Computed values

| formula | space group | system | functional | remark | result | expt. |
|---|---|---|---|---|---|---|
| In3Al2GaN3As3 | Cm | - | PET-MAD-S 1.6 (machine-learned potential) | - | lowest optical phonon at the zone centre (negative if imaginary) 80.09 cm⁻¹ | - |
| Pd | Fm-3m | - | GGA-PBEsol | - | density of states within about 0.2 eV of the Fermi level 2.244 states/eV per atom; mean Fermi velocity 2.781 10⁵ m/s | - |
| cadmium sulphide | P3m1 | - | GGA-PBE | - | volume 26.0 Å³/atom | CdS (F-43m): volume = 24.81 Å³/atom (diffraction) |
| Ge2NBr | - | atomically thin sheet | GGA-PBE | doubtful: the result may owe much to the strain of another method's geometry | ionization energy 5.05 eV | - |
| sodium silicide | Fm-3m | - | r²SCAN | - | density of states within about 0.2 eV of the Fermi level 0.701 states/eV per atom; mean Fermi velocity 6.766 10⁵ m/s | - |
| MgCoTi2O6 | R3 | - | PET-OMat-S (machine-learned potential) | - | volume 10.6 Å³/atom | - |
| barium hydride iodide | P4/nmm | +3.38% shear strain between [100] and [001] | r²SCAN | - | mean electron effective mass 0.46 m_e | - |
| bismuth telluride | R-3m | -1.5% biaxial strain in the (0001) plane | PBE+D3(BJ) | - | volume 33.0 Å³/atom | unstrained Bi2Te3 (R-3m): volume = 33.87 Å³/atom (diffraction) |
| CdZnBr2I2 | Pmm2 | - | PBE+D3(BJ)+SOC | - | formation energy -0.97 eV/atom | - |
| HfWTi2O8 | P-4m2 | - | GGA-PBE | - | net magnetic moment 0.11 μB/atom | - |
| indium monosulfide | - | atomically thin sheet | GGA-PBE | - | ionization energy 6.36 eV | - |
| GeSiO4 | C2 | - | r²SCAN | - | mean electron effective mass 0.60 m_e | - |
| Ti2SiGe | Pmmm | - | GGA-PBE | - | formation energy -0.48 eV/atom | - |
| Ga2AlN3 | P3m1 | - | GGA-PBE | - | volume 11.4 Å³/atom | - |
| GaB5N5P | Amm2 | - | PBE+D3 | doubtful | hole mass (harmonic mean over directions) 0.438 m_e | - |
| Zn4SSe2Te | Pmm2 | +2% uniaxial strain along [100], other dimensions held | GGA-PBE | - | mean electron effective mass 0.11 m_e | - |